PBEsol gives Ce3ZnN (P4/mmm) a bulk modulus of 75 GPa.

HSE06 gives Ta3W intermetallic (Immm, orthorhombic) a bulk modulus of 229 GPa.

PBEsol predicts that the niobium vanadium oxide NbVO5 (P4/nmm, tetragonal) has a bulk modulus of 96 GPa.

PBEsol predicts that AsCuPSr2 (Cmc21, orthorhombic) has a bulk modulus of 45 GPa.

PET-OMat-S (machine-learned potential) predicts that NaLi2AcBi2 intermetallic (P-3m1, trigonal) has a bulk modulus of 32 GPa.

PET-OMat-S (machine-learned potential) predicts that Sn6Al2PN (C2/m) has a bulk modulus of 53 GPa.

PET-MAD-S 1.6 (machine-learned potential) predicts that TaRh6Au2 intermetallic (Immm, orthorhombic) has a bulk modulus of 212 GPa.

SevenNet-0 (machine-learned potential) predicts that Mn4Fe5Si3 (Imm2) has a bulk modulus of 183 GPa.

optB88-vdW predicts that dry ice (carbon dioxide) has a bulk modulus of 18 GPa. Experimentally, it has a bulk modulus of 8 GPa (from measured speeds of sound).

MACE-MPA-0 (machine-learned potential) gives AgCuN4Sb2 (I-4, tetragonal) a bulk modulus of 104 GPa.

HISS predicts that As3Ga2In2Sb (P3m1, trigonal) has a bulk modulus of 65 GPa.

HSE06 predicts that the potassium iridium selenide KIrSe2 (P-3m1, trigonal) has a bulk modulus of 65 GPa.

MACE-MPA-0 (machine-learned potential) predicts that AgCdLiS4Si (I-4, tetragonal) has a bulk modulus of 45 GPa.

PBEsol predicts that BeGa2SiN4 (I-42m) has a bulk modulus of 206 GPa.

PET-OMat-S (machine-learned potential) gives Co4Cu3 intermetallic (I4/mmm, tetragonal) a bulk modulus of 166 GPa.

PBEsol predicts that AcHO (R-3m, rhombohedral) has a bulk modulus of 82 GPa.